Within r2SCAN, Co$_{2}$FeSi (P4/mmm) is found to have a density of states within about 0.4 eV of the Fermi level of 0.315 states/eV per atom, a spin polarisation near the Fermi level of -2.37 % and a largest spin moment on one atom of 3.018 μB. As measured, Co2FeSi (L2_1 full Heusler, Fm-3m) has an ordered moment of 2.6 μB (for Fe, 300 K, XMCD at L2).
A neutral Be self-interstitial in BeAgVO$_{4}$ (I-4) (35-atom host supercell) was studied in r2SCAN (remark: doubtful: a label or description may not fit the structure that was computed), where its largest shift of a host atom equals 2.915 Å.
Within PBEsol, the (001) face of K$_{2}$MgH$_{3}$F (Immm) (film thickness 13.3 Å) is found to have an ionization energy of 3.68 eV.
Within r2SCAN+D3(BJ)-ATM, Mg2Zn3Se5 (I-4m2) (remark: doubtful: it includes the strain energy of another functional's geometry) is found to have a formation energy of -1.07 eV per atom.
Within PET-OMAD-S (machine-learned potential), the (110) face of Pt$_{4}$Pd$_{4}$Zn (I4/mmm) (film thickness 17.4 Å) is found to have a surface energy of 1.82 J/m².
The (010) surface of Cu2SiSe3 (Cc) (5.8 Å film) was studied in r2SCAN (remark: doubtful), where its work function equals 5.40 eV.
The (100) face of Y$_{4}$BiTe$_{3}$ (I4/mmm) (film thickness 15.3 Å) was studied in r2SCAN+SOC, where its work function equals 3.09 eV.
Within RS-DDH, Be4SiC3N8 (C2) is found to have a calculated band gap of 5.46 eV.
Cu substituting for Mg in Mg2Pt9Ag (P4/mmm) (1 in 4) was studied in PBEsol, where its density of states within about 0.4 eV of the Fermi level equals 0.804 states/eV per atom.
Within EV93, Bi substituting for S (site 1 of 4) in RbSbS2 (P-1) (1 in 16) is found to have a net spin moment of the cell of 1.019 μB and a largest spin moment on one atom of 0.422 μB.
stannite Zn$_{2}$CuGaSe$_{4}$ (I-42m) was studied in PBEsol, where its shear modulus (Hill average) equals 29.46 GPa, its Young's modulus (Hill average) equals 77.31 GPa, its elastic constant C11 equals 93.02 GPa, its elastic constant C12 equals 56.43 GPa, its elastic constant C13 equals 56.35 GPa and its elastic constant C33 equals 93.14 GPa.
Within MS-PBEl, a neutral Hf-on-Sb antisite (next to 3 Hf and 3 Zr) in HfZr3Sb2P2 (P3m1) (32-atom cell, from the pure elements) (remark: doubtful: it includes the strain energy of another functional's geometry) is found to have a formation energy of 4.55 eV.
Within HISS, a two-dimensional (2D) nanosheet of AgHS (Aem2) (2-layer stack) is found to have an electron affinity of 3.39 eV.
Within r2SCAN, Sb incorporated on the Se sublattice in ordered PtS$_{1.6}$Se$_{0.4}$ (P-3m1) (1/6 substitution) is found to have a calculated gap between filled and empty levels of 0.000 eV.
Within r2SCAN, a neutral vacant O site (5-fold site) in Ca$_{6}$GeO$_{8}$ (Fm-3m) (30-atom host supercell) is found to have a largest shift of a host atom of 0.661 Å.
Within r2SCAN, Si3C (P-3m1) is found to have a density of states within about 0.4 eV of the Fermi level of 0.164 states/eV per atom.
Within LDA, the (100) face of In$_{2}$Te (Cmcm) (film thickness 6.5 Å) (remark: doubtful: it includes the strain energy of another functional's geometry) is found to have a surface energy of 0.37 J/m².
Within r2SCAN, In incorporated on the Sn sublattice in ScAgSn (P6$_{3}$mc) (1/12 substitution) is found to have a density of states within about 0.4 eV of the Fermi level of 0.232 states/eV per atom.
The (101) face of RaFAt (P4/nmm) (film thickness 8.3 Å) was studied in HSE06, where its calculated smallest direct gap equals 3.260 eV.
Within GAM, the (11-20) face of LuTlS$_{2}$ (R-3m) (film thickness 5.8 Å) is found to have a calculated band gap of 1.24 eV.
A neutral Pd vacancy in Hf2Pd (Fd-3m) (24-atom cell) was studied in optB86b-vdW, where its density of states within about 0.4 eV of the Fermi level equals 1.153 states/eV per atom.
The (110) face of CaAgF$_{4}$ (I4$_{1}$/a) (film thickness 8.1 Å) was studied in SevenNet-0+D3(BJ) (machine-learned potential) (remark: doubtful: the cells may differ in a second way, such as a distortion that only some of them made, so their differences needn't come from the stated change), where its surface energy equals 0.45 J/m².
Within PET-OMat-S+D3(BJ) (machine-learned potential), ordered AlAs$_{0.5}$Sb$_{0.5}$ (P3m1) is found to have a bulk modulus of 62 GPa.
Within LDA (VWN), Sr$_{3}$Hg$_{2}$SnGe (C2/c) (remark: doubtful: it includes the strain energy of another functional's geometry) is found to have an energy of mixing from Sr3Hg2Sn2 and Sr3Hg2Ge2 in the Immm structure of 9.642 meV/atom.
Within HSE06, Al$_{6}$PAs$_{5}$ (C222) is found to have a calculated widest gap near the Fermi level of 2.030 eV and a calculated gap between filled and empty levels of 2.030 eV.
Within r2SCAN, RbAuSeS$_{2}$ (C2/c) is found to have a lattice constant a of 6.484 Å, a lattice constant b of 12.68 Å, a lattice constant c of 7.362 Å, a density of 4.835 g/cm³, a mean distance to the nearest neighbour of 2.473 Å and a β of the conventional cell of 105.1 °.
The (001) face of Li$_{2}$O (P4$_{2}$/mnm) (film thickness 13.8 Å) was studied in r2SCAN, where its surface energy equals 1.30 J/m².
Within optB88-vdW, MoPd$_{9}$Ag$_{2}$ (P4/mmm) is found to have a density of states within about 0.4 eV of the Fermi level of 0.990 states/eV per atom.
Within HSE06, Al2 Ga1 In1 P4 (P222₁) is found to have a calculated widest gap near the Fermi level of 2.213 eV and a calculated gap between filled and empty levels of 2.213 eV.
Within r2SCAN+D3(BJ), a sheet of NiTa2Se6 (C2/m) (2 layers) is found to have a cleavage energy of 0.44 J/m².
Within PBEsol, Mn incorporated on the Ni sublattice in Hf$_{4}$NiSi (I422) (1/4 substitution) is found to have a substitution energy of 0.71 eV.
Within PBEsol, K2NaYCl6 (R-3) is found to have a volume of 28.6 Å³ per atom.